Calculated properties

In experiments on V2O5 (Pmmn), a = 11.51, c = 4.37 Å (single crystal, on the paper's own axes) and the density is 3.36 g/cm³ (293 K). PBE+D3(BJ) gives orthorhombic divanadium pentoxide in No. 59 a lattice constant a of 3.545 Å, a lattice constant b of 11.59 Å, a density of 3.337 g/cm³, a mean distance to the nearest neighbour of 1.696 Å and a shortest distance from V to another atom of 1.584 Å.

In the lab, GeS (Pnma) shows a = 10.481, b = 3.646, c = 4.299 Å (diffraction, on the paper's own axes) and a density of 4.24 g/cm³ (single crystal, 298 K). rev-vdW-DF2 gives orthorhombic germanium(II) sulfide a lattice constant a of 10.56 Å, a lattice constant b of 3.687 Å, a lattice constant c of 4.266 Å, a density of 4.187 g/cm³, a mean distance to the nearest neighbour of 2.460 Å and a shortest distance from Ge to its first shell of neighbours of 2.460 Å.

GGA-PBEsol gives ScInN<sub>2</sub> in No. 12 (-1% biaxial strain in the (001) plane) a lattice constant a of 13.96 Å, a lattice constant b of 3.215 Å, a lattice constant c of 6.445 Å, a density of 6.648 g/cm³, a mean distance to the nearest neighbour of 2.235 Å and a shortest distance from In to its first shell of neighbours of 2.259 Å.

As measured, CrTe2 (P-3m1) has a = 3.796, c = 6.026 Å (1.6 K, neutron powder diffraction). rev-vdW-DF2 gives 1T-chromium ditelluride in No. 164 a lattice constant a of 3.796 Å, a lattice constant c of 6.059 Å, a density of 6.748 g/cm³, a mean distance to the nearest neighbour of 2.683 Å and a shortest distance from Cr to another atom of 2.683 Å.

GGA-PBE gives MgZn2O3 in Cm a lattice constant a of 11.94 Å, a lattice constant b of 3.298 Å, a lattice constant c of 7.745 Å, a density of 4.561 g/cm³, a mean distance to the nearest neighbour of 1.994 Å and a β of the conventional cell of 104.2 °.

GGA-PBEsol predicts that ZrNb<sub>7</sub> in No. 10 (-1.5% biaxial strain in the (100) plane) has a lattice constant a of 2.956 Å, a lattice constant b of 9.099 Å, a lattice constant c of 5.370 Å, a density of 8.655 g/cm³, a mean distance to the nearest neighbour of 2.765 Å and a shortest distance from Nb to its first shell of neighbours of 2.735 Å.

In experiments on PbFCl (matlockite, P4/nmm) at ambient pressure, a = 4.106, c = 7.23 Å and the density is 7.05 g/cm³. GGA-PBEsol predicts that matlockite (PbFCl) (at 4 GPa) has a lattice constant a of 3.994 Å, a lattice constant c of 7.020 Å, a density of 7.759 g/cm³, a mean distance to the nearest neighbour of 2.659 Å, a shortest distance from Pb to its first shell of neighbours of 2.488 Å and a longest distance from Pb to its first shell of neighbours of 2.488 Å.

GGA-PBEsol gives InGa<sub>2</sub>AlO<sub>6</sub> in No. 8 a lattice constant a of 12.24 Å, a lattice constant b of 3.093 Å, a lattice constant c of 6.042 Å, a density of 5.642 g/cm³, a mean distance to the nearest neighbour of 1.881 Å and a β of the conventional cell of 103.9 °.

r²SCAN gives In<sub>3</sub>GaAl<sub>2</sub>N<sub>6</sub> in No. 156 a lattice constant a of 3.334 Å, a lattice constant c of 16.38 Å, a density of 5.817 g/cm³, a mean distance to the nearest neighbour of 1.989 Å, a shortest distance from Al to its first shell of neighbours of 1.877 Å and a longest distance from Al to its first shell of neighbours of 1.999 Å.

GGA-PBE predicts that monoclinic FeRuSe2Te2 in P2/m, no. 10 (biaxially strained by +0.5% in the (100) plane) (remark: doubtful) has a lattice constant a of 5.115 Å, a lattice constant b of 3.865 Å, a lattice constant c of 6.172 Å, a density of 7.770 g/cm³, a mean distance to the nearest neighbour of 2.483 Å and a shortest distance from Fe to its first shell of neighbours of 2.434 Å.

PBE+D3(BJ) gives monoclinic Mo3ReS5Se3 in Cm, no. 8 (biaxially strained by -2.4% in the (100) plane) a lattice constant a of 25.52 Å, a lattice constant b of 3.097 Å, a lattice constant c of 5.381 Å, a density of 6.960 g/cm³, a mean distance to the nearest neighbour of 2.417 Å and a shortest distance from Mo to its first shell of neighbours of 2.382 Å.

GGA-PBEsol predicts that P<sub>3</sub>Sb in No. 6 (remark: doubtful) has a lattice constant a of 4.074 Å and a β of the conventional cell of 98.65 °.